First-principles data

| compound | symmetry | theory | result | observed |
|---|---|---|---|---|
| Rb2NaAgF6 | Fm-3m | r²SCAN | field gradient Vzz (Rb) 0.00 ×10²¹ V/m²; field gradient Vzz (Na) 0.00 ×10²¹ V/m²; field gradient Vzz (Ag) 0.00 ×10²¹ V/m²; field gradient Vzz (F) 13.3 ×10²¹ V/m²; field gradient's asymmetry (F) 0.00 | - |
| Zr2Ni2P3 | C2/m | r²SCAN | volume 15.1 Å³/atom | - |
| K6CdTe4 | P63mc | HSE | calculated band gap 2.38 eV | band gap = 2.51 eV (powder, optical) |
| Zr6Bi2Te | Amm2 | r²SCAN | states at the Fermi level 0.74 per eV per atom | - |
| Pb2MnAlS5 | Cmc21 | r²SCAN | mean Bader charge (Pb) 1.11 e; mean Bader charge (Mn) 1.32 e; mean Bader charge (Al) 2.34 e; mean Bader charge (S) -1.18 e | - |
| PbScPuO6 | P-31c | r²SCAN | hole mass (in the ab plane) 19 m_e; hole mass (along c) 1.1 m_e | - |
| La2Ni3Ga6 | P-62m | r²SCAN | permittivity at 633 nm (ε1) -5.4; permittivity at 633 nm (ε2) 11 | - |
| SrMgPdAg | R3m | r²SCAN | field gradient Vzz (Ag) 8.15 ×10²¹ V/m²; field gradient's asymmetry (Ag) 0.00 | - |
| Pu2NBr3 | C2/m | r2SCAN+rVV10 | hole mass (along b) 2.0 m_e; hole mass (at 14° from the normal to the ab plane) 18 m_e | - |
| Y3AgGa3Ge2 | P-62m | r²SCAN | interband ε2 (0.5 eV) 42; interband ε2 (0.75 eV) 55; interband ε2 (1 eV) 36; interband ε2 (1.25 eV) 32; interband ε2 (1.5 eV) 29; interband ε2 (2 eV) 23 | - |
| Ba2SrBi2 | Ibam | r2SCAN+rVV10 | mean Bader charge (Ba) 1.29 e; mean Bader charge (Sr) 1.28 e; mean Bader charge (Bi) -1.93 e | - |
| CaHfZr2N4 | Imma | r²SCAN | states at the Fermi level 0.22 per eV per atom | - |
| Sr3ScIn12 | P4/mmm | r²SCAN | field gradient Vzz (Sc) -1.69 ×10²¹ V/m²; field gradient's asymmetry (Sc) 0.00; quadrupole coupling size (Sc) 8.98 MHz; highest NQR line (Sc) 1.92 MHz | - |
| Cs2CdP2O7 | Pnma | r²SCAN | electrons per atom (filled shells, Cs 5p) 6.0; band centre from the valence band top (filled shells, Cs 5p) -6.28 eV; electrons per atom (filled shells, Cd 4d) 9.9; band centre from the valence band top (filled shells, Cd 4d) -6.08 eV; electrons per atom (filled shells, P 3p) 1.1; band centre from the valence band top (filled shells, P 3p) -4.94 eV | - |
| C8H12Cl2O4 | P2_1/c | r2SCAN+rVV10 shifted to the HSE06 gap | refractive index at long wavelengths 1.59; electronic permittivity 2.53; refractive index at 589 nm 1.60; birefringence at long wavelengths 0.106; birefringence at 589 nm 0.111; Abbe number 66 | - |
| C3H6BrLiN2 | P2_1/c | r2SCAN+rVV10 | electrons per atom (filled shells, Br 4p) 5.8; band centre from the valence band top (filled shells, Br 4p) -0.89 eV | - |